crystal & symmetry & case & measured & method & result \\
\hline
ordered PbCdS$_{1.5}$Se$_{0.5}$ & R$\bar{3}$m & - & - & DSH+SOC & computed smallest direct gap 1.069 eV \\
AsBa$_{2}$O$_{6}$Ta & Fm$\bar{3}$m & - & - & hybrid DFT (HSE06) & computed smallest direct gap 3.360 eV; directional harmonic mean hole mass ⟨1/m$_{h}$*⟩⁻¹ 0.321 m0 \\
LiN$_{3}$ & R$\bar{3}$m & - & - & hybrid DFT (HSE06) & computed smallest direct gap 5.683 eV \\
Cs$_{2}$HgTe & Fm$\bar{3}$m & - & - & DFT-PBEsol & computed smallest direct gap 1.955 eV \\
3R-S$_{2}$W & - & strained +3% in shear between [1$\bar{1}$00] and [11$\bar{2}$0] & unstrained S2W (3R, R3m): smallest direct gap = 2.06 eV (77 K, A exciton transition energy, exciton binding not added) & rev-vdW-DF2 & computed smallest direct gap 1.874 eV \\
PtSnZr & F$\bar{4}$3m & uniaxially strained by +3% along [001], zero transverse strain & - & DFT (LDA) & computed smallest direct gap 1.479 eV \\
As$_{2}$Ga$_{7}$P$_{5}$ & R3m & lattice parameters set to In$_{7}$P$_{5}$As$_{2}$ values & - & hybrid DFT (HSE06) & computed smallest direct gap 0.175 eV \\
GeMn$_{2}$S$_{4}$ & I$\bar{4}$2m & - & - & GW (G0W0@r2SCAN) & computed smallest direct gap 3.141 eV \\
ordered Hf$_{0.2}$Ti$_{0.8}$S$_{2}$ & C2/m & -1.6% equibiaxial strain in (001) & - & r2SCAN+rVV10 & computed smallest direct gap 0.260 eV \\
BBiS$_{4}$Sr & C2/m & +2.4% equibiaxial strain in (100) & - & hybrid DFT (HSE06) & computed smallest direct gap 2.773 eV \\
SnPbSe2 & P63mc & - & - & r2SCAN+rVV10 & computed smallest direct gap 1.345 eV \\
Pb$_{2}$S$_{2}$SnTe & P$\bar{3}$m1 & P = 6 GPa & - & hybrid DFT (HSE06) & computed smallest direct gap 0.176 eV \\
Na2SrSiTe4 & #121 & - & - & DFT (LDA) & computed smallest direct gap 0.971 eV \\
As$_{2}$SSn$_{2}$Te$_{4}$ & P$\bar{3}$m1 & lattice parameters set to Sn$_{2}$Sb$_{2}$STe$_{4}$ values & - & r2SCAN+rVV10 & computed smallest direct gap 0.535 eV \\
ordered Sc$_{1.5}$In$_{0.5}$YN$_{3}$ & Pmmm & - & - & DSH & computed smallest direct gap 1.620 eV \\
Cd$_{4}$SSe$_{2}$Te$_{3}$Zn$_{2}$ & P1 & +2% (100) biaxial strain, out-of-plane dimension fixed & - & DFT-PBEsol & computed smallest direct gap 0.616 eV \\
ordered CdS$_{0.8}$Te$_{0.2}$ & I$\bar{4}$m2 & - & CdS0.8Te0.2 (alloy, wurtzite, P63mc): optical gap = 2.0 eV (film, direct allowed transition, optical transmission) & hybrid DFT (HSE06) & computed smallest direct gap 1.396 eV \\
ordered GaAs$_{0.5}$Sb$_{0.5}$ & P$\bar{4}$m2 & +1.5% equibiaxial strain in (001) & unstrained GaAs0.5Sb0.5 (alloy, F-43m): band gap = 0.81 eV & DFT (r2SCAN) & computed smallest direct gap 0.311 eV \\
Cd$_{3}$Hg$_{2}$MgS$_{6}$ & P3m1 & - & - & HISS+SOC & computed smallest direct gap 1.795 eV; directional harmonic mean hole mass ⟨1/m$_{h}$*⟩⁻¹ 0.428 m0 \\
ordered Cs$_{0.25}$Rb$_{0.25}$K$_{0.5}$I & P2/m & - & - & r2SCAN+D3(BJ)-ATM & computed smallest direct gap 4.506 eV \\
BIn$_{3}$P$_{4}$ & P$\bar{4}$m2 & - & - & hybrid DFT (HSE06) & computed smallest direct gap 1.014 eV \\
Be$_{4}$HgSTe$_{4}$ & R3m & - & - & DFT (LDA) & computed smallest direct gap 0.367 eV \\
CsCuK$_{4}$O$_{2}$Se & P4/mmm & +1.5% [001] uniaxial strain & - & HISS & computed smallest direct gap 3.103 eV \\
B2Al2NP3 & C2 & - & - & DD-RSH-CAM & computed smallest direct gap 0.888 eV \\
ordered Cs$_{0.5}$K$_{0.25}$Rb$_{0.25}$CaSb & I4mm & -1% [100] uniaxial strain & - & r2SCANh & computed smallest direct gap 2.429 eV \\
wurtz-stannite Ag$_{2}$S$_{4}$SiZn & - & +2% (001) biaxial strain, out-of-plane dimension fixed & unstrained Ag2S4SiZn (Pc): optical gap = 3.28 eV (at an unstated temperature, by diffuse reflectance spectroscopy) & DFT (LDA) & computed smallest direct gap 1.061 eV \\
Au2KPSe4 & #23 & - & - & TPSSh & computed smallest direct gap 1.924 eV \\
γ-O$_{7}$Si$_{2}$Y$_{2}$ & - & - & - & DD-r2SCANH & computed smallest direct gap 8.530 eV \\
AgP$_{2}$ & P2$_{1}$/c & - & - & DSH & computed smallest direct gap 1.334 eV \\
gamma-Si3N4 & Fd-3m & +0.8% uniaxial strain along [001] & unstrained Si3N4 (Fd-3m): band gap = 5.05 eV & MS0 & computed smallest direct gap 4.089 eV \\
Cd5SSe3Te & R3m & - & - & hybrid DFT (HSE06) & computed smallest direct gap 0.826 eV \\
ordered In$_{0.5}$Al$_{0.5}$P$_{0.5}$As$_{0.5}$ & P3m1 & - & - & DSH & computed smallest direct gap 2.120 eV \\